Simulation summary

NaGdRe4O16·4H2O [P-4n2] was studied in r²SCAN, where its magnetization equals 0.18 T. CoZn2K3F9 [P-3m1] was studied in r²SCAN+U shifted to the HSE06 gap, where its direct absorption edge (α = 1 μm⁻¹) equals 6.71 eV, its calculated blueshift of the absorption onset from the bandgap equals 1.64 eV, its direct absorption edge (α = 10 μm⁻¹) equals 7.69 eV, its α at 589 nm (direct transitions only) equals 0.00 per μm and its theoretical maximum power conversion efficiency of a 0.5 μm thick solar cell from direct absorption equals 0.0 %. Within r²SCAN, LiCe2CuO2Se2 [P-4m2] is found to have an average electron effective mass of 2.20 m_0. MoW2Se6 [P3m1] was studied in r²SCAN+rVV10 shifted to the HSE06 gap, where its calculated blueshift of the absorption onset from the bandgap equals 0.41 eV, its direct absorption edge (α = 10 μm⁻¹) equals 2.07 eV, its α at 589 nm (direct transitions only) equals 12 per μm and its theoretical maximum power conversion efficiency of a 0.5 μm thick solar cell from direct absorption equals 20.1 %. FeRh4Zn2Ga [P4/mmm] was studied in r²SCAN, where its unscreened Drude ħω_p equals 5.05 eV, its lowest bare plasma energy over all polarisations equals 4.99 eV, its lowest volume plasmon energy E_p equals 16.51 eV, its absorptance averaged over the solar spectrum in the opaque limit equals 42 %, its T_lum (film thickness 10 nm) equals 19 % and its spectral width of the hyperbolic regime equals 0.00 eV. AgLuP2S6 [P-31c] was studied in r²SCAN+rVV10 shifted to the HSE06 gap, where its long-wavelength refractive index equals 2.43, its electronic dielectric constant equals 5.89, its real refractive index (589 nm) equals 2.55, its zero-frequency electronic birefringence Δn(0) equals 0.231, its birefringence at a wavelength of 589 nm equals 0.272 and its Abbe coefficient equals 15. Within r²SCAN shifted to the HSE06 gap, AgLi2NaS2 [Ibam] is found to have a direct absorption edge (α = 1 μm⁻¹) of 3.97 eV, a calculated blueshift of the absorption onset from the bandgap of 0.50 eV, a direct absorption edge (α = 10 μm⁻¹) of 4.33 eV, an α at 589 nm (direct transitions only) of 0.00 per μm and a theoretical maximum power conversion efficiency of a 0.5 μm thick solar cell from direct absorption of 0.2 %. When TiZn16 (Cmcm) is measured, the volume is 15.28 Å³/atom (diffraction). Within r²SCAN, TiZn16 [Cmcm] is found to have a volume per atom of 14.4 A^3/atom. Within r²SCAN, Ir2TiIn [I4/mmm] is found to have a stiffness coefficient c11 of 324 GPa, a stiffness coefficient c12 of 174 GPa, a stiffness coefficient c13 of 180 GPa, a stiffness coefficient c33 of 346 GPa, a stiffness coefficient c44 of 113 GPa and a stiffness coefficient c66 of 151 GPa. Within r²SCAN, YMn2Al10 [Cmcm] is found to have a mean Y Bader volume of 15.9 Å3, a mean Mn Bader volume of 21.8 Å3 and a mean Al Bader volume of 15.0 Å3. Within r²SCAN+rVV10, CsMnBi [P4/nmm] is found to have an effective hole mass parallel to the ab plane of 0.50 m_0 and a m_h* (∥ c) of 38 m_0. SbP3O9 [Cc] was studied in r²SCAN shifted to the HSE06 gap, where its refractive index along the b axis at 589 nm equals 1.64, its refractive index n for 589 nm light polarised almost normal to the a–b plane equals 1.66 and its refractive index at 589 nm for light polarized at 8° to a equals 1.69.